First-principles data

BaCdAsF (space group P4/nmm), (100) face, 4.4 Å film
functional: r2SCAN
E_vac − E_CBM: 2.63 eV

B3P2N (space group Cmc21)
functional: GFN1-xTB (tight binding)
calculated largest eigenvalue gap in the neighborhood of the Fermi level: 3.256 eV
calculated occupied-unoccupied gap: 3.256 eV

Ga2TeSe (space group R-3m), (11-20) surface, 7.9 Å film
functional: PBEsol
avg. NN distance rNN: 2.632 Å
geometric slab thickness excluding atomic radii: 6.927 Å
minimum distance between any two atoms: 2.581 Å

BiSb₃Se₄Te₂ (space group Pm), two-dimensional crystal, 2 layers
functional: HSE06@PBE
ionization energy: 5.36 eV

hexagonal zinc sulfide, neutral lithium at an interstitial site, 36-atom cell, S-rich
functional: r2SCAN
energy of formation: 1.41 eV

L10 MgIn, (110) face, 13.9 Å film
functional: LDA
DOS near EF (about ±0.2 eV): 0.451 states/eV per atom

In₄SeS₃ (space group R3m)
functional: PBE+D3(BJ)
me*: 0.11 m_0

InGa2Al3P6 (space group P31m), neutral In-on-Al antisite, 36-atom cell, from the pure elements
functional: WC
remark: doubtful: it includes the strain energy of another functional's geometry
energy of formation: 0.73 eV

In₂PSb (space group R3̄m), (112̄0) face, 4.0 Å film
functional: PBE
surface energy: 0.35 J/m2

2H-SnS2 (space group P-3m1), sheet, 3 layers
functional: PBE+D3(BJ)
ionization energy: 6.67 eV
experiment: SnS2 (P-3m1): ionisation energy 6.44 eV (single crystal, 300 K, slight surface contamination, possible band bending, XPS)

Ta₃NbBi₄ (space group C2)
functional: PBE
calculated density: 13.17 g cm⁻³
avg. NN distance rNN: 2.879 Å
lattice parameter along the a axis: 5.432 Å
lattice parameter b: 12.57 Å
c lattice constant: 5.432 Å
conventional-cell β: 90.38 °

W₂MoSi₄Ge₂ (space group C2)
functional: PBE
cell volume per atom: 14.2 Å³/atom

PdZrWS₆ (space group Cm)
functional: PBE+D3(BJ)
lattice parameter along the a axis: 11.36 Å
lattice parameter b: 3.260 Å
c lattice constant: 9.797 Å
calculated density: 5.727 g cm⁻³
avg. NN distance rNN: 2.400 Å
conventional-cell β: 113.4 °

MgAu₂Al (space group P6₃/mmc)
functional: MACE-MPA-0 (machine-learned potential)
remark: without LO-TO splitting
maximum zone-center phonon frequency (no LO-TO splitting): 269 cm⁻¹

Pb₄SnTe₅ (space group C2/m), neutral tin on the lead site (site 1 of 2), 30-atom cell, from the pure elements
functional: PBEsol
energy of formation: 0.20 eV

Ag3Au2CuSn6 (space group R-3)
functional: PET-OMAD-S (machine-learned potential)
elastic stiffness coefficient c44: 26.68 GPa
highest zone-center phonon frequency of the computed cell: 185.2 cm⁻¹
Voigt-Reuss-Hill Poisson ratio ν_VRH: 0.373
polycrystalline P-wave velocity: 3.271 km/s
aggregate shear-wave velocity VS: 1.473 km/s
Debye temperature (elastic): 176.9 K

CaZn₂As₂ (space group P3̄m1), (101̄1) face, 12.9 Å film
functional: revPBE
ionization energy: 4.54 eV

CdZn2SSe2 (space group Cm), (010) surface, 4.1 Å film
functional: HSE06+D3(BJ)
E_vac − E_CBM: 3.23 eV

BaNCSCl (space group P2₁/m)
functional: PBEsol
cell volume per atom: 22.7 Å³/atom
experiment: volume 23.32 Å³/atom (diffraction)

Hf₃ZrO₈ (space group I4̄2m), neutral hafnium vacancy (site 2 of 2), 24-atom cell
functional: PBE
mean outward relaxation of the nearest neighbours around the defect: 0.148 Å
maximum host-atom displacement Δr_max: 0.191 Å

cotunnite-type calcium hydride (space group Pnma), neutral hydrogen vacancy (11-fold site), 48-atom cell
functional: LDA
cell spin magnetic moment: 1 μ_B
highest spin moment of any atom: 0.048 μ_B

WMoS₂Se₂ (space group Pm), two-dimensional crystal, 2 layers
functional: HSE06@PBE
ionization energy: 5.37 eV

cadmium chloride (space group R3̄m), two-dimensional crystal, 1 layer
functional: rev-vdW-DF2
E_vac − E_CBM: 4.29 eV

InGaSe₂ (space group P6₃mc), two-dimensional crystal, 4 layers
functional: GLLB-SC
calculated Eg: 1.13 eV

Al₂PAs (space group R3m), (112̄0) face, 7.9 Å film
functional: HSE06
calculated direct gap Eg,dir: 2.254 eV

NiFe, (101) film, about 10 Å thick, with Mn for the outermost Fe
functional: PBE
DOS near EF (about ±0.2 eV): 0.751 states/eV per atom
near-EF spin polarization: -42.18 %
highest spin moment of any atom: 3.475 μ_B

Na2ThF6 (space group P-62m), neutral O interstitial, 27-atom cell
functional: r²SCANh
calculated largest eigenvalue gap in the neighborhood of the Fermi level: 5.576 eV
calculated occupied-unoccupied gap: 5.576 eV

InVC₂ (space group P6₃mc), (101̄0) face, 11.8 Å film
functional: PBEsol
calculated Eg: 0.00 eV

CsRb, (010)-oriented film, about 13 Å thick (on the ordered crystal's own axes)
functional: PBEsol
lattice parameter along the a axis: 5.051 Å
lattice parameter b: 9.159 Å
avg. NN distance rNN: 4.969 Å
thickness between the outermost atoms: 8.477 Å

In3Al2GaSe6, sheet
functional: PBE+rVV10L
hole effective mass mh* harmonically averaged over directions: 2.866 m_0

SiO2 (space group P6422)
functional: vdW-DF-cx
cell volume per atom: 14.0 Å³/atom
experiment: volume 13.23 Å³/atom (diffraction)

211 MAX phase Nb₂AlC, (101̄0) face, 5.4 Å film
functional: r2SCAN
remark: doubtful
DOS near EF (about ±0.2 eV): 0.480 states/eV per atom